Mn₃₁OsN₃₂ in Pm3̄m, #221 | r2SCAN | total magnetic moment per atom: 0.03 μB per atom
Sc4ZrN5 in P63/mmc | r2SCAN | ρ: 4.92 g/cm³ | energy above the lowest-energy combination of other phases: 47 meV per atom | energy of cohesion: 6.70 eV atom⁻¹ | electronic density of states at the Fermi level N(E_F): 0.04 per eV per atom
SrTa₂Sb₂O₉ in R32, #155 | r2SCAN | formation enthalpy: -2.53 eV atom⁻¹
ordered Ge₀.₅Si₀.₅O₂ in C2, #5 | HSE06 | calculated E_g (direct): 6.23 eV
L11 NiCu, (011̄2) slab | r2SCAN | specific surface energy: 1.89 J/m2
ScTiN₂ in R3̄m, #166 | r2SCAN | total magnetic moment per atom: 0.00 μB per atom
ScGa₂AlO₆ in Pna2₁, #33 | r2SCAN | average volume per atom: 10.5 Å³/atom
niobium trisulfide-HP | r2SCAN+rVV10 | bulk modulus B_0: 47 GPa
NaLaBiSb3O11 in P23 | r2SCAN | total magnetic moment per atom: 0.00 μB per atom
Sr6Ni2MnMo3O18 in P-1 | r2SCAN | calculated band gap: 0.60 eV
AgMnS₂ in I4̄2d, #122 | r2SCAN | average volume per atom: 21.6 Å³/atom
Ag₁₂PbMg₅Ge₆Se₂₄ in C2, #5 | HSEsol | average volume per atom: 25.5 Å³/atom
Mn₂Co₈Pt₁₀B in R3̄m, #166, (0001) slab | r2SCAN | electron work function: 5.00 eV
rubidium auride (RbAu) in Pm3̄m, #221 | r2SCAN+rVV10 | ρ: 7.16 g/cm³ | energy above the lowest-energy combination of other phases: 18 meV per atom | energy of cohesion: 2.55 eV atom⁻¹ [lab value: density 6.78 g/cm³ (CsCl type)]
Ti₃WGe₄Sb₂Te₂ in P4mm, #99, (001) slab, slab: large | RPBE | RPBE adsorption energy of H: -0.13 eV | OH adsorption energy (RPBE): 0.40 eV | DFT-RPBE adsorption energy of atomic hydrogen minus that of OH: -0.52 eV
MnFe3Si4 in Im-3m | r2SCAN | average volume per atom: 10.2 Å³/atom
ScHfZn₄ in F4̄3m, #216 | r2SCAN | average volume per atom: 16.3 Å³/atom
pseudowollastonite-type strontium metasilicate | r2SCAN | formation enthalpy: -3.27 eV atom⁻¹ [lab value: formation enthalpy -1633.9 kJ/mol (298 K)]
BaCuSeCl in P4/nmm, #129, (101) slab | r2SCAN | ionization energy: 4.18 eV
delafossite AgRhO₂ in R3̄m, #166 | HSE06 | calculated E_g (direct): 2.52 eV | ρ: 7.95 g/cm³ | energy above the lowest-energy combination of other phases: -78 meV per atom
Li₃Ba₃Lu₂ScO₉ in C222₁, #20 | HSE06 | calculated band gap: 4.37 eV
Rh₂TiSn in I4/mmm, #139, (213) slab | r2SCAN | specific surface energy: 1.69 J/m2
LuHf₂ZrN₅ in Cmcm, #63, (132) slab | r2SCAN | specific surface energy: 1.86 J/m2
PbGe₇O₁₆ in P2, #3 | HSE06 | calculated band gap: 4.24 eV
TaPd₁₀Cu₄ in C2/m, #12 | r2SCAN | average volume per atom: 14.3 Å³/atom
CaSnSe₂ in I4₁/amd, #141 | r2SCAN+rVV10 | calculated band gap: 0.39 eV
SrSnTe₂ in R3̄m, #166, (101̄4) slab | r2SCAN+rVV10 | ionization energy: 4.33 eV
auricupride (Cu₃Au) | r2SCAN | formation enthalpy: -0.04 eV atom⁻¹ [lab value: formation enthalpy -29 kJ/mol (320 K)]
NaSnP in P6₃mc, #186 | HSE06 | calculated band gap: 1.06 eV [lab value: band gap 0.95 eV (powder, diffuse reflectance)]
Na2Ti4Nb4VN11 in R-3m | r2SCAN | average volume per atom: 10.4 Å³/atom
AgIn₂₃Sb₈S₄₈ in Pm, #6 | HSEsol | calculated band gap: 1.88 eV
La2MnHfW6O24 in P1 | r2SCAN | calculated band gap: 3.03 eV